Simulation summary

| compound | space group | system | theory | remark | result | measured |
|---|---|---|---|---|---|---|
| monoclinic HfTa2W8 | #12 | - | rev-vdW-DF2 | - | DOS near E_F (about ±0.4 eV) 0.526 states/eV per atom | - |
| rhombohedral YCo3 | #166 | under uniaxial strain of +2.4% in the [0001] direction, other dimensions fixed | GGA-PBEsol | - | DOS near E_F (about ±0.4 eV) 1.326 states/eV per atom; spin polarization near the Fermi level -57.96 %; maximum spin magnetic moment on a single atom 1.457 Bohr magnetons; energy relative to the unstrained structure 5.296 meV atom⁻¹; uniaxial stress σ (positive in tension) 5.354 GPa | unstrained YCo3 (R-3m): ordered moment 0.65 μB (for Co, 50 K, neutron powder diffraction) |
| monoclinic HfSnSe2Te2 | #6 | -3% biaxial strain in (001), no Poisson relaxation | DFT-LDA | - | DOS near E_F (about ±0.4 eV) 0.312 states/eV per atom | - |
| orthorhombic Al5Zn | #51 | - | GGA-PBEsol | - | DOS near E_F (about ±0.4 eV) 0.395 states/eV per atom | - |
| tetragonal TaW2Mo5 | #139 | - | MS1 | - | DOS near E_F (about ±0.4 eV) 0.459 states/eV per atom | - |
| theta-manganese mononitride | #139 | - | r²SCAN | - | DOS near E_F (about ±0.4 eV) 0.299 states/eV per atom; maximum spin magnetic moment on a single atom 3.611 Bohr magnetons | MnN (θ, tetragonally distorted rocksalt, I4/mmm): ordered moment 3.3 μB (for Mn, 298 K, neutron powder diffraction) |
| AuCo5Sn6 | P-3m1 | - | GGA-PBEsol | - | DOS near E_F (about ±0.4 eV) 0.791 states/eV per atom; spin polarization near the Fermi level -27.68 %; maximum spin magnetic moment on a single atom 0.842 Bohr magnetons | - |
| Hf3ZrRu4 | Fmmm | - | r²SCAN | - | DOS near E_F (about ±0.4 eV) 0.252 states/eV per atom; energy relative to the Pmmm ordering 0.146 meV atom⁻¹ | - |
| orthorhombic CoNiSi | #62 | pressure: 20 GPa | GGA-PBEsol | - | DOS near E_F (about ±0.4 eV) 0.717 states/eV per atom | - |
| orthorhombic MnAl6 | - | under +1.2% shear between [001] and [100] | HISS | - | DOS near E_F (about ±0.4 eV) 0.204 states/eV per atom | - |
| CoNi6AgAl8 | Cmmm | - | PBEsol+SOC | - | DOS near E_F (about ±0.4 eV) 0.435 states/eV per atom; maximum spin magnetic moment on a single atom 0.363 Bohr magnetons; maximum absolute site-resolved orbital moment m_orb 0.013 Bohr magnetons | - |
| Ta2MnPd9 | I4/mmm | -1.2% uniaxial strain along [100] | r²SCAN+rVV10 | not the ground state | DOS near E_F (about ±0.4 eV) 0.480 states/eV per atom; spin polarization near the Fermi level 6.79 %; maximum spin magnetic moment on a single atom 4.416 Bohr magnetons | - |